According to r²SCAN, neutral interstitial Si (Siᵢ) in ordered Ge₀.₅Si₀.₅C in P3m1 (36-atom simulation cell) (remark: doubtful) has a computed widest band gap in the vicinity of the Fermi level of 0.497 eV.

According to PBE, ordered Ge₁.₅Si₁.₅N₄ in Pm has a computed widest band gap in the vicinity of the Fermi level of 3.044 eV and a computed occupied-unoccupied gap of 3.044 eV.

According to r²SCAN, a neutral N monovacancy (V_N) (site 3 of 8) in ordered Si₀.₅Ge₂.₅N₄ in Pm (28-atom simulation cell) has a computed widest band gap in the vicinity of the Fermi level of 0.672 eV and a computed occupied-unoccupied gap of 0.000 eV.

According to HSE06, Nb substituting for Sn (next to 3 S and 3 Se) in Sn4S5Se3 in R3m (1 in 8) has a computed widest band gap in the vicinity of the Fermi level of 0.468 eV, a computed occupied-unoccupied gap of 0.297 eV, a total spin magnetic moment of the cell of 1 μB and a largest single-site spin moment (m_max) of 0.665 μB. Experiment gives undoped SnS1.25Se0.75 (alloy, P-3m1) an optical gap of 1.71 eV (300 K, piezoreflectance).

At the TPSS level, a neutral Ge-on-Zr antisite in ZrGeO4 in I41/a (24-atom cell) shows a computed widest band gap in the vicinity of the Fermi level of 2.127 eV and a computed occupied-unoccupied gap of 2.127 eV.

According to revTPSS, Hf substituting for La (Hf_La) in KLaO₂ in R3̄m (1/7 substitution) has a computed widest band gap in the vicinity of the Fermi level of 3.850 eV and a computed occupied-unoccupied gap of 0.000 eV.

According to PBEsol, As substituting for P (As_P) in CaCd₂P₂ in P3̄m1 (1/12 substitution) has a computed widest band gap in the vicinity of the Fermi level of 0.818 eV and a computed occupied-unoccupied gap of 0.818 eV. In the lab, undoped CaCd2P2 (P-3m1) shows a band gap of 1.58 eV (powder, photoluminescence).

At the HSEsol level, ReSTe in I-4m2 shows a computed widest band gap in the vicinity of the Fermi level of 0.503 eV and a computed occupied-unoccupied gap of 0.503 eV.

At the PBE level, rhombohedral BaTiO₃ in R3m shows a computed widest band gap in the vicinity of the Fermi level of 2.288 eV and a computed occupied-unoccupied gap of 2.288 eV. When BaTiO3 (P4mm) is measured, the band gap is 3.1 eV (undoped, approximate).

At the WC level, Si substituting for Bi (Si_Bi) in monoclinic BiVO₄ in C2/c (1/4 substitution) shows a computed widest band gap in the vicinity of the Fermi level of 1.446 eV and a computed occupied-unoccupied gap of 0.000 eV.

According to HSE06@PBE, ordered Cd₀.₅Hg₀.₅S in P3m1 has a computed widest band gap in the vicinity of the Fermi level of 1.101 eV and a computed occupied-unoccupied gap of 1.101 eV.

At the PBEsol level, Hf substituting for V (5-fold site) in NaV3O8 in P21/m (16.7% Hf) shows a computed widest band gap in the vicinity of the Fermi level of 1.311 eV and a computed occupied-unoccupied gap of 0.000 eV.